- Hf<sub>2</sub>S<sub>4</sub>Se<sub>2</sub>Zr (P3m1): r²SCAN+D3(BJ) (remark: without LO-TO splitting) maximum zone-center phonon frequency (no LO-TO splitting) 336 1/cm
- CdS (R3m), +2.25% biaxial strain in the (0001) plane: GGA-PBEsol V/N 25 Å³/atom; vs expt.: unstrained CdS (F-43m): volume = 24.81 Å³/atom (diffraction)
- CuNiRu<sub>2</sub> (Pmm2), on the lattice of Ru2PtNi: r²SCAN electron-phonon interaction constant lambda 0.400, electron mean free path λ (300 K) 4.557 nm
- Zr3Cu2 (I4/mmm): EAM (force field) lowest zone-center optical phonon frequency (negative if imaginary) 95.76 1/cm
- HfN<sub>3</sub>TiV (P3m1), +1.6% biaxial strain in the (0001) plane: r²SCAN density of states within about 0.2 eV of the Fermi energy 0.508 states/eV per atom, ΔE vs. the undeformed cell 6.680 meV atom⁻¹, mean biaxial stress (tension positive) 6.661 GPa
- KTiF5 (Immm): r²SCAN calculated electronic band gap 4.7 eV
- GeMo (Cmcm): GGA-PBEsol V/N 15 Å³/atom
- CaKRbSe<sub>4</sub>Zn<sub>2</sub> (Cm): GGA-PBEsol Voigt–Reuss–Hill shear modulus 16.44 GPa, isotropic Young's modulus in the Voigt–Reuss–Hill (VRH) scheme 41.17 GPa, Poisson's ratio ν<sub>H</sub> in the Hill approximation 0.252, speed of sound (longitudinal, polycrystalline) 3.423 km s⁻¹, polycrystalline shear wave velocity 1.970 km s⁻¹